First-principles data

Crystal	Space group	Case	experimental value	Functional	Remark	Result
Ga4AlN3As2	Cm	-	-	r2SCAN	-	mean distance from the Ga site to its first shell of neighbours 2.020 Å
Sc4Pd4Cu4Ga2AlIn	I-42m	-	-	PET-OMAD-S (machine-learned potential)	without LO-TO splitting	top optical phonon 288 cm-1
Zn3HgS3Se	Amm2	-	-	Stillinger-Weber (force field)	-	shear modulus (Hill average) 31.36 GPa; Young's modulus (Hill average) 83.84 GPa; Poisson's ratio (Hill average) 0.337; longitudinal speed of sound in a polycrystal 4.846 km/s; transverse speed of sound in a polycrystal 2.405 km/s; elastic Debye temperature 287.2 K
GeSi2	P-3m1	+2.4% biaxial strain in the (0001) plane	-	SevenNet-0 (machine-learned potential)	-	volume 22 Å³/atom
MgBi2O6	C2/m	-	-	PBEsol	without LO-TO splitting	top optical phonon 673 cm-1
Y2Ni4InSi3	P-4m2	-	-	LAK	doubtful: it includes the strain energy of another functional's geometry	energy of formation -0.6 eV/atom
NbS	I41md	-	NbS (P-6m2): volume = 15.55 Å³/atom (diffraction)	r2SCAN	-	volume 16 Å³/atom
MgPdPtGe2	I-4m2	-	-	HSE06	without LO-TO splitting	top optical phonon 296 cm-1
CrWN2	R3m	spins up-up-down	-	r²SCAN-L	-	net moment 0.2 μB/atom
Co2Pd3Fe4	C2/m	-	-	PET-OMat-S (machine-learned potential)	-	energy of formation 0.0 eV/atom
FeRhPdMn	I-4m2	at 3 GPa	-	PBEsol	-	density of states within about 0.2 eV of the Fermi level 0.758 states/eV per atom; mean Fermi velocity 3.054 10⁵ m/s; spin polarisation near the Fermi level 36.64 %; largest spin moment on one atom 3.237 μB
CdGePSb	I212121	on the lattice of CdGePAs	-	r2SCAN	-	mean distance to the nearest neighbour 2.409 Å; mean distance from the Sb site to its 4 nearest neighbours 2.608 Å
Y2Cd3Si2	C2/m	on the lattice of Y2Al3Si2	-	r2SCAN	-	bulk modulus 126 GPa
BaHgGe	P63/mmc	-	-	PBEsol	without LO-TO splitting	top optical phonon 169 cm-1
BaSrNb4O12	P2/m	+2.4% biaxial strain in the (100) plane, other dimensions held	unstrained Ba0.5Sr0.5Nb2O6 (alloy, P4bm): smallest direct gap = 4.4 eV (photoelectrolysis quantum efficiency)	HSE06	-	calculated smallest direct gap 4.443 eV
C6H10ClNO2	P-1	-	-	rVV10	-	energy of formation -0.4 eV/atom
YSc2InC	P4/mmm	-	-	MACE-MPA-0 (machine-learned potential)	-	bulk modulus 88 GPa
CrMn2Co	Fm-3m	-	-	MS-PBEl	doubtful	net moment 1.2 μB/atom
ScBiGa2O6	P-3	on the lattice of YScGa2O6	-	PBEsol	-	mean electron mass 1.07 m_e
Cr6PdGa	Pm-3	-	-	AM05	-	density of states within about 0.2 eV of the Fermi level 0.947 states/eV per atom
HfZr2TiN2	Pm	-	-	SevenNet-l3i5 (machine-learned potential)	-	lowest optical phonon at the zone centre (negative if imaginary) 35.75 cm⁻¹
In2AlGaSe6	P1	-	-	BEEF-vdW	-	hole mass (harmonic mean over directions) 0.424 m_e
Fe2Te3O12	P21/c	-	-	HSE06	not the ground state	mean electron mass 1.33 m_e
C6H4ClNO	P21	-	-	rVV10	-	calculated smallest direct gap 0.557 eV
Pt3Au3NiSn	Amm2	-	-	SevenNet-l3i5 (machine-learned potential)	-	shear modulus (Hill average) 31.84 GPa; Young's modulus (Hill average) 89.77 GPa; Poisson's ratio (Hill average) 0.410; longitudinal speed of sound in a polycrystal 3.522 km/s; transverse speed of sound in a polycrystal 1.377 km/s; elastic Debye temperature 181.7 K
Sc3CoGa3Ge2	P-62m	-0.75% uniaxial strain along [1-100]	-	PBEsol	-	volume 16 Å³/atom
WMoSe4	P-6m2	P-6m2 order with 0% unlike pairs	-	rev-vdW-DF2	-	volume 21 Å³/atom
BiWN3	R3c	-	-	PBEsol	-	calculated band gap 1.1 eV
YNiAg	Pmma	-	-	PBEsol	-	density of states within about 0.2 eV of the Fermi level 0.734 states/eV per atom
V3As2	P4/m	-3% biaxial strain in the (110) plane	-	CHGNet 0.3.0 (machine-learned potential)	-	energy relative to the unstrained cell 7.193 meV/atom; mean in-plane stress, positive in tension -2.556 GPa
MnCo4Al5	P4/mmm	-	-	LDA	-	density of states within about 0.2 eV of the Fermi level 0.506 states/eV per atom; spin polarisation near the Fermi level -17.46 %; largest spin moment on one atom 1.797 μB
C16H4F10N4	P-1	-	-	r²SCAN+rVV10	-	mean electron mass 3.05 m_e